{"compound": "Ti2SiSb3", "space_group": "#115", "system": "cadmium dopant on an antimony site (9-fold site), 1/12 substitution", "method": "r2SCAN", "lattice constant a [Å]": 3.804, "lattice constant c [Å]": 8.261, "mean distance from the doped site to its 9 nearest neighbours [Å]": 3.104, "change in volume per atom [%]": 0.423}
{"compound": "Al6BP7", "space_group": "R3m", "method": "r2SCAN", "lattice constant a [Å]": 3.790, "lattice constant c [Å]": 65.40}
{"compound": "Rb2AsP2", "space_group": "#69", "system": "selenium dopant on an arsenic site, 1/6 substitution", "method": "r2SCAN", "lattice constant a [Å]": 9.273, "lattice constant b [Å]": 9.801, "lattice constant c [Å]": 14.71, "mean distance from the doped site to its 2 nearest neighbours [Å]": 2.386, "change in volume per atom [%]": 0.219}
{"compound": "Ga2ZnS4", "space_group": "#111", "system": "silver dopant on a zinc site, 1/4 substitution", "method": "r2SCAN", "lattice constant a [Å]": 5.171, "lattice constant c [Å]": 5.519, "mean distance from the doped site to its 4 nearest neighbours [Å]": 2.474, "change in volume per atom [%]": 1.757}
{"compound": "Nb3Fe3SO11", "space_group": "#1", "system": "far configuration", "method": "PBEsol", "remark": "not the ground state", "lattice constant a [Å]": 7.949, "lattice constant b [Å]": 8.102, "lattice constant c [Å]": 8.461, "shortest distance between the two S atoms [Å]": 3.808}
{"compound": "Al8WHf3", "space_group": "#160", "system": "tin dopant on an aluminum site (site 2 of 4), 1/32 substitution", "method": "r2SCAN", "lattice constant a [Å]": 5.185, "lattice constant c [Å]": 25.59, "mean distance from the doped site to its 6 nearest neighbours [Å]": 2.703, "change in volume per atom [%]": 0.923}
{"compound": "AlSi6CGe6", "space_group": "#1", "system": "dopants close together", "method": "r2SCAN", "lattice constant a [Å]": 8.487, "lattice constant b [Å]": 8.529, "lattice constant c [Å]": 8.606, "shortest distance between the two Al atoms [Å]": 3.446}
{"compound": "AlGa5InSb7", "space_group": "#8", "method": "r2SCAN", "lattice constant a [Å]": 7.588, "lattice constant b [Å]": 4.379, "lattice constant c [Å]": 25.21}
{"compound": "Zn5HgTe6", "space_group": "#146", "system": "lithium dopant on a zinc site (site 1 of 3), 1/10 substitution", "method": "r2SCAN", "lattice constant a [Å]": 7.537, "lattice constant c [Å]": 21.67, "mean distance from the doped site to its 4 nearest neighbours [Å]": 2.707, "change in volume per atom [%]": -0.014}
{"compound": "GaFeHf4", "space_group": "#124", "system": "tin dopant on a gallium site, 1/4 substitution", "method": "r2SCAN", "lattice constant a [Å]": 6.470, "lattice constant c [Å]": 5.585, "mean distance from the doped site to its 10 nearest neighbours [Å]": 2.937, "change in volume per atom [%]": 1.948}
{"compound": "Al8Fe4La", "space_group": "#12", "system": "gallium dopant on an aluminum site (10-fold site), 1/16 substitution", "method": "PBEsol", "lattice constant a [Å]": 10.07, "lattice constant b [Å]": 8.752, "lattice constant c [Å]": 4.986, "mean distance from the doped site to its 10 nearest neighbours [Å]": 2.668, "change in volume per atom [%]": -0.126}
{"compound": "Y2OBr2", "space_group": "#12", "method": "r2SCAN+D3(BJ)", "lattice constant a [Å]": 19.84, "lattice constant b [Å]": 3.888, "lattice constant c [Å]": 6.634, "density [g/cm³]": 4.618, "mean distance to the nearest neighbour [Å]": 2.486, "β of the conventional cell [°]": 96.28}
{"compound": "CrPS4", "space_group": "#12", "system": "germanium dopant on a phosphorus site, 1/6 substitution", "method": "r2SCAN+rVV10", "lattice constant a [Å]": 10.96, "lattice constant b [Å]": 7.234, "lattice constant c [Å]": 6.171, "mean distance from the doped site to its 4 nearest neighbours [Å]": 2.207, "change in volume per atom [%]": 0.604}
{"compound": "BiPd9Ca2", "space_group": "#123", "method": "r2SCAN", "lattice constant a [Å]": 4.094, "lattice constant c [Å]": 12.26}
{"compound": "Nb2Zr4Hf2CN7", "space_group": "#8", "system": "far configuration", "method": "r2SCAN", "lattice constant a [Å]": 12.85, "lattice constant b [Å]": 6.420, "lattice constant c [Å]": 9.092, "shortest distance between the two C atoms [Å]": 5.560}
{"compound": "BaAlBO3F2", "space_group": "P-62c", "system": "As substituting for O, 1 in 18", "method": "HSE06", "lattice constant a [Å]": 4.956, "lattice constant c [Å]": 9.919, "mean distance from the doped site to its nearest neighbour [Å]": 1.983, "change in volume per atom [%]": 8.097}
{"compound": "PbB2ZrO6", "space_group": "R-3", "method": "r2SCAN", "lattice constant a [Å]": 5.080, "lattice constant c [Å]": 16.66}
{"compound": "In2CdO4", "space_group": "#141", "system": "germanium dopant on a cadmium site, 1/4 substitution", "method": "r2SCAN", "lattice constant a [Å]": 6.507, "lattice constant c [Å]": 9.199, "mean distance from the doped site to its 4 nearest neighbours [Å]": 2.157, "change in volume per atom [%]": 0.022}
{"compound": "AlAg2", "space_group": "#129", "system": "copper dopant on a silver site (next to 12 Ag), 1/16 substitution", "method": "r2SCAN", "lattice constant a [Å]": 2.872, "lattice constant c [Å]": 12.07, "mean distance from the doped site to its 12 nearest neighbours [Å]": 2.862, "change in volume per atom [%]": -1.371}
{"compound": "cubic SnBaO3", "system": "magnesium dopant on a tin site, 1/8 substitution", "method": "r2SCAN", "lattice constant a [Å]": 4.137, "mean distance from the doped site to its 6 nearest neighbours [Å]": 2.111, "change in volume per atom [%]": 0.431}
{"compound": "ZnFeZr2", "space_group": "#65", "method": "r2SCAN", "lattice constant a [Å]": 4.648, "lattice constant b [Å]": 4.645, "lattice constant c [Å]": 6.511, "density [g/cm³]": 7.175, "mean distance to the nearest neighbour [Å]": 2.811, "mean distance from Zr to its 12 nearest neighbours [Å]": 2.969}
{"compound": "Al3InAs4", "space_group": "#24", "method": "r2SCAN", "lattice constant a [Å]": 5.780, "lattice constant b [Å]": 5.782, "lattice constant c [Å]": 23.10}
{"compound": "NbSe2Cl2", "space_group": "#2", "experiment": "a = 6.35, b = 6.538, c = 7.261 Å (diffraction structure determination, on the paper's own axes)", "method": "HSE06+D3", "lattice constant a [Å]": 6.326, "lattice constant b [Å]": 6.503, "lattice constant c [Å]": 7.415, "density [g/cm³]": 4.460, "mean distance to the nearest neighbour [Å]": 2.457, "mean spacing of the layers [Å]": 6.664}
{"compound": "MnZn2PN4", "space_group": "#42", "system": "germanium dopant on a phosphorus site, 1/4 substitution", "method": "r2SCAN", "lattice constant a [Å]": 6.347, "lattice constant b [Å]": 6.322, "lattice constant c [Å]": 8.643, "mean distance from the doped site to its 4 nearest neighbours [Å]": 1.853, "change in volume per atom [%]": 1.487}
{"compound": "Al2In6N5P3", "space_group": "#1", "system": "cobalt dopant on an aluminum site (next to 1 N), 1/4 substitution", "method": "r2SCAN", "lattice constant a [Å]": 3.651, "lattice constant b [Å]": 7.028, "lattice constant c [Å]": 11.33, "mean distance from the doped site to its nearest neighbour [Å]": 1.870, "change in volume per atom [%]": -1.764}
{"compound": "Bi2OS2", "space_group": "#36", "method": "r2SCAN", "lattice constant a [Å]": 3.924, "lattice constant b [Å]": 15.35, "lattice constant c [Å]": 7.527, "density [g/cm³]": 7.295, "mean distance to the nearest neighbour [Å]": 2.444, "mean distance from Bi to its nearest neighbour [Å]": 2.270}
{"compound": "V2CaO5", "space_group": "#59", "experiment": "a = 3.6 Å (X-ray diffraction, on the paper's own axes)", "method": "r2SCAN", "remark": "not the ground state", "lattice constant a [Å]": 3.568, "lattice constant b [Å]": 11.31, "lattice constant c [Å]": 4.957}
{"compound": "AcKSeTe", "space_group": "#160", "method": "HSE06", "lattice constant a [Å]": 4.693, "lattice constant c [Å]": 23.96, "density [g/cm³]": 5.153, "mean distance to the nearest neighbour [Å]": 3.272, "shortest distance between two atoms [Å]": 3.137}
{"compound": "Hf10Ge7", "space_group": "#162", "method": "r2SCAN", "lattice constant a [Å]": 8.076, "lattice constant c [Å]": 5.639}
{"compound": "LaIr2Ga2", "space_group": "P4/nmm", "method": "r2SCAN", "lattice constant a [Å]": 4.310, "lattice constant c [Å]": 10.19}
{"compound": "Pd2B", "space_group": "#58", "system": "carbon dopant on a boron site, 1/8 substitution", "method": "r2SCAN", "lattice constant a [Å]": 4.649, "lattice constant b [Å]": 5.189, "lattice constant c [Å]": 3.151, "mean distance from the doped site to its 6 nearest neighbours [Å]": 2.091, "change in volume per atom [%]": -0.122}
{"compound": "HfCoFeSi2", "space_group": "#119", "system": "gallium dopant on a cobalt site, 1/5 substitution", "method": "PBEsol", "lattice constant a [Å]": 3.731, "lattice constant c [Å]": 9.555, "mean distance from the doped site to its 4 nearest neighbours [Å]": 2.380, "change in volume per atom [%]": 1.447}